1. Li<sub>4</sub>Sr<sub>4</sub>As<sub>3</sub>P (space group #6), at 2 GPa: PET-OMat-S (machine-learned potential) cell volume per atom 22.0 Å3/atom
2. Pb<sub>3</sub>STe<sub>2</sub> (space group #71), +1.5% biaxial strain in the (010) plane: DFT-r2SCAN cell volume per atom 33.0 Å3/atom
3. MgLa<sub>2</sub>FeO<sub>6</sub> (space group #12), at 6 GPa: DFT-r2SCAN (remark: doubtful: the run may have ended in a false, metastable or unconverged electronic or spin state) shortest Fe–X distance (X in the first shell) 1.863 Å, first-shell Fe bond distance (max.) 1.866 Å
4. SrMnSeO<sub>6</sub> (space group #149): DFT-HSE06 maximum local spin moment 2.715 Bohr magnetons
5. CoCu<sub>5</sub> (space group #12): DFT-PBEsol mass density 9.322 g/cm3, ⟨d<sub>NN</sub>⟩ 2.498 Å, lattice parameter a 4.327 Å, unit-cell edge length b 7.554 Å, unit-cell parameter c 4.325 Å, β (conventional cell) 108.3 deg
6. BaLa<sub>2</sub>MnS<sub>5</sub> (space group #140), spins ferromagnetic: PBE0 maximum local spin moment 4.335 Bohr magnetons; vs lab value: BaLa2MnS5 (I4/mcm): ordered moment 4.21 μB (for Mn, 7 K, powder neutron diffraction)
7. Bi<sub>2</sub>TlS<sub>4</sub>Cl (space group #12), at 1.5 GPa: mBEEF electron effective mass m* 0.34 m_e
8. NaIn<sub>3</sub> (space group #221): WC cell volume per atom 25.1 Å3/atom